Computed values

F substituting for O in rock-salt LaO in Fm-3m (1 in 16) was studied in PBEsol, where its lattice constant a equals 5.101 Å, its mean distance from the doped site to its 6 nearest neighbours equals 2.617 Å and its change in volume per atom equals 0.186 %. Zr incorporated on the Ba sublattice in Ba1 N2 in C2/c, monoclinic (doped with 25% zirconium) was studied in r2SCAN, where its lattice constant a equals 6.835 Å, its lattice constant b equals 4.367 Å, its lattice constant c equals 6.692 Å, its mean distance from the doped site to its 10 nearest neighbours equals 2.553 Å and its change in volume per atom equals -12.75 %. TiCoSi in P-62m was studied in PBE, where its lattice constant a equals 6.024 Å, its lattice constant c equals 3.715 Å, its density equals 5.757 g/cm³, its mean distance to the nearest neighbour equals 2.415 Å and its shortest distance between two atoms equals 2.329 Å. Within PBE, Al4 Cd1 Mg1 O8 in F-43m, cubic is found to have a lattice constant a of 8.333 Å. Within PBE, ordered W0.5Mo0.5Si2 in P2, monoclinic is found to have a lattice constant a of 4.612 Å, a lattice constant b of 6.628 Å and a lattice constant c of 7.994 Å. O incorporated on the P sublattice (site 2 of 3) in C1 P5 Ti6 in P2/m, monoclinic (doped with 20% oxygen) was studied in PBEsol, where its lattice constant a equals 5.707 Å, its lattice constant b equals 3.279 Å, its lattice constant c equals 8.440 Å, its mean distance from the doped site to its 6 nearest neighbours equals 2.249 Å and its change in volume per atom equals -6.820 %. Within PBEsol, Al1 Cu2 In1 O4 in C2/m, monoclinic is found to have a lattice constant a of 11.50 Å, a lattice constant b of 3.048 Å, a lattice constant c of 5.411 Å, a density of 5.888 g/cm³, a mean distance to the nearest neighbour of 1.884 Å and a β of the conventional cell of 98.26 °. ordered PtGe0.25Si0.75 in Pmn21, orthorhombic was studied in PBEsol, where its lattice constant a equals 7.265 Å, its lattice constant b equals 5.955 Å and its lattice constant c equals 5.630 Å. Zn incorporated on the Ga sublattice in Ga1 Th2 in I4/mcm, tetragonal (substituted fraction x = 1/8) was studied in r2SCAN, where its lattice constant a equals 7.577 Å, its lattice constant c equals 5.776 Å, its mean distance from the doped site to its 10 nearest neighbours equals 3.138 Å and its change in volume per atom equals -0.408 %. Within PBEsol, Ag2 Ga1 Li1 in Fm-3m, cubic is found to have a lattice constant a of 6.251 Å, a density of 7.952 g/cm³, a mean distance to the nearest neighbour of 2.707 Å and a mean distance from Ga to its 8 nearest neighbours of 2.707 Å. Pb incorporated on the In sublattice (site 2 of 4) in Ga1 In2 Sb3 in Pm, monoclinic (doped with 25% lead) was studied in PBE, where its lattice constant a equals 8.105 Å, its lattice constant b equals 4.613 Å, its lattice constant c equals 11.35 Å, its mean distance from the doped site to its 4 nearest neighbours equals 3.014 Å and its change in volume per atom equals 3.103 %. MgCr2O4 in I41/amd was studied in PBE, where its lattice constant a equals 5.977 Å and its lattice constant c equals 8.264 Å. In the lab, MgCr2O4 (I41/amd) shows a = 5.892, c = 8.317 Å (diffraction).